DFT results

Formula; Symmetry; Case; measured; Theory; Remark; Result
willemite-II Si3N4; -; -; Si3N4 (P63/m): volume = 10.40 Å³/atom (295 K, diffraction); MACE-MPA-0 (machine-learned potential); -; volume per atom 9.8 A^3/atom
MgSn2O4 (magnesium tin oxide); #74; neutral Sn on the Mg site, 28-atom cell, from the pure elements; -; MACE-MPA-0 (machine-learned potential); -; formation energy E_f 3.19 eV
ordered Ge0.75Si0.25; #156; -; -; GFN1-xTB (tight binding); -; computed electronic gap between occupied and empty levels 0.060 eV
YScInN3; P3m1; neutral In vacancy, 24-atom cell, from the pure elements; -; MS2; doubtful: it includes the strain energy of another functional's geometry; formation energy E_f 5.61 eV
TaC (tantalum carbide); -; (001)-oriented slab, about 13 Å thick, with Mo for the outermost Ta; -; PW91; -; computed energy gap 0.00 eV
MgZn3O4; P-4m2; P substituting for O (next to 4 Zn), 1 in 16; -; PBEsol; doubtful; "total spin moment ms of the cell 0.333 μB; maximum local spin moment 0.084 μB"
InGaAlP3; P3m1; (11-20) surface, 7.9 Å film; -; HSE06@PBE; -; computed smallest direct gap 2.316 eV
HfSn2SiO8; #2; -; -; PBEsol; -; electron effective mass m* 0.29 m_0
ordered In0.5Al0.5N(11-20) surface; #160; 5.0 Å film; -; PBEsol+D3; -; conduction band minimum below the vacuum level 4.42 eV
ordered W0.5Mo0.5STe; #8; 2D sheet, 1 layer; -; PBE+D3(BJ); -; formation energy per atom -0.39 eV/atom
HfZr2N3 (hafnium zirconium nitride); #12; -; -; MACE-MPA-0 (machine-learned potential); without LO-TO splitting; highest-frequency Γ mode without LO–TO splitting 488 cm-1
CoPAs2Cl2; #5; 2D sheet, 1 layer; -; rev-vdW-DF2; -; maximum local spin moment 1.490 μB